Calculated properties

r2SCAN meta-GGA gives Mn₂Ag₁₅O₃ (space group C2/m) a ΔHf of -0.5 eV per atom.

r2SCAN+U gives V2O5 (space group C2/m) a calculated E_gap of 2.5 eV. Experimentally, V2O5 (Pmmn) has an optical gap of 2.31 eV (powder, diffuse reflectance).

r2SCAN meta-GGA gives Li3MoO3F3 (space group R3) a ΔHf of -2.7 eV per atom.

r2SCAN meta-GGA gives CeAuAl₃ (space group I4mm) an average volume per atom of 20 Å³ per atom.

HSE06 hybrid DFT gives CaLaF5 (space group I41md) a calculated E_gap of 8.9 eV.

r2SCAN+U gives KMo2TeF5 (space group P4/mmm) a total magnetic moment per atom of 0.7 Bohr magnetons per atom.

r2SCAN+rVV10 predicts that CdZnS₂ (space group I4̄2d) has a D_calc of 4.57 g/cc, a decomposition energy (negative if stable) of 7 meV/atom and an atomization energy per atom of 3.16 eV per atom.

HSE06 hybrid DFT gives CsSc(SH)₄ (space group C2/m) a calculated minimum direct band gap of 2.83 eV.

r2SCAN meta-GGA gives Sr₂ZrReO₆ (space group P2₁/c) a ΔHf of -3.0 eV per atom.

r2SCAN+U predicts that CsFeF₄ (space group P4/mmm) has a D_calc of 4.31 g/cc and a decomposition energy (negative if stable) of -22 meV/atom.

HSE06, on r2SCAN+rVV10's cells gives Cs₂Rb₂BeP₂ (space group R3̄m) a derivative of the HSE06 energy gap with respect to ln V of -3.48 eV and a dE_g/dP (HSE06) of 206.3 meV per GPa.

r2SCAN+rVV10 gives RbCoO₂ (space group I4̄2d) a decomposition energy (negative if stable) of 12 meV/atom.

G0W0 from HSE06 gives RuGa₃ (space group P4₂/mnm) (start: HSE06) a smallest direct quasiparticle gap from G0W0 on top of HSE06 of 1.20 eV and an Eg^dir − Eg (HSE06+G0W0) of 0.44 eV.

r2SCAN meta-GGA gives AcCuO₃ (space group Pm3̄m) a ΔHf of -2.3 eV per atom.

r2SCAN meta-GGA predicts that Co2AlGeSi (space group P3m1) has a total magnetic moment per atom of 0.0 Bohr magnetons per atom.

r2SCAN+U+rVV10 predicts that Ti₂VCl₆ (space group C2/m) has a total magnetic moment per atom of 0.0 Bohr magnetons per atom.

r2SCAN+D4 predicts that C₆N₄S₆ (space group P1̄) has an average volume per atom of 16 Å³ per atom.

r2SCAN meta-GGA predicts that Hf2SnO6 (space group P42/mnm) has a D_calc of 8.48 g/cc, a decomposition energy (negative if stable) of 48 meV/atom and an atomization energy per atom of 6.78 eV per atom.

r2SCAN meta-GGA gives MnCoSb (space group P4₂/mmc) a largest atomic magnetic moment of 3.77 μB, a magnetisation μ0M of 1.08 T, an unsigned degree of spin polarisation at EF of 15 % and a lowest energy among non-FM spin configurations, referenced to FM of 19 meV per magnetic atom. As measured, MnCoSb (Fm-3m superstructure of C1b) has a saturation moment per atom of 1.27 μB (stoichiometric bulk sample).

r2SCAN meta-GGA gives RhIn₂ (space group P4/mmm) a D_calc of 8.71 g/cc, an atomization energy per atom of 3.84 eV per atom and a DOS at EF of 0.455 per eV per atom.

HSE06 hybrid DFT predicts that scheelite-type LiBiMo₂O₈ (space group I4̄) has a calculated E_gap of 3.4 eV.

r2SCAN+U gives Rb₂HfF₆ (space group Fm3̄m) a ΔHf of -3.7 eV per atom.

r2SCAN meta-GGA gives ZrVP (space group Pnma) a shear modulus G of 115 GPa and a tensile modulus of 286 GPa.

r2SCAN meta-GGA gives L10 TiGa a D_calc of 6.33 g/cc, a decomposition energy (negative if stable) of -18 meV/atom, an atomization energy per atom of 4.29 eV per atom and a DOS at EF of 0.61 per eV per atom.